Computed values

| Crystal | Space group | System | Theory | Result | measured |
|---|---|---|---|---|---|
| intermetallic MnIn | P4/mmm, No. 123 | - | AM05 | density of states N(E) averaged over approximately EF ± 0.2 eV 0.803 states/eV per atom; average Fermi velocity 3.745 10⁵ m/s; spin polarisation of the electronic states near the Fermi level -20.19 %; highest spin moment of any atom 2.950 Bohr magnetons | - |
| Br4C6O6Ru2 | C2/m, No. 12 | - | r2SCAN+D3(BJ) | a 10.58 Å; b-axis length 7.394 Å; c 9.290 Å; ρ_calc 3.299 g/cm³; mean NN distance 1.539 Å; angle β between the conventional lattice vectors a and c 107.2 ° | - |
| C3MoN3Ti5 | P3m1, No. 156 | - | AM05 | density of states N(E) averaged over approximately EF ± 0.4 eV 0.354 states/eV per atom | - |
| intermetallic SrHf2Pt2 | I4/mmm, No. 139 | - | PET-OMat-S (machine-learned potential) | formation energy per atom -0.86 eV/atom | - |
| ZnCN2 | R-3m | -0.8% biaxial strain in the (11-20) plane | PET-MAD-S 1.6 (machine-learned potential) | cell volume per atom 10.5 A^3/atom | unstrained ZnCN2 (I-42d): volume = 13.16 Å³/atom (293 K, diffraction) |
| intermetallic Nb2Al3 | Fdd2, No. 43 | - | PET-OMAD-S (machine-learned potential) | cell volume per atom 16.1 A^3/atom | - |
| CdIn2O6Si | R-3, No. 148 | - | DFT (r2SCAN) | electron effective mass m* 0.23 m0 | - |
| Be2Cd3STe4 | R3m, No. 160 | - | PET-OMAD-S (machine-learned potential) | softest optical mode frequency at q = 0 (negative if unstable) 19.54 cm-1 | - |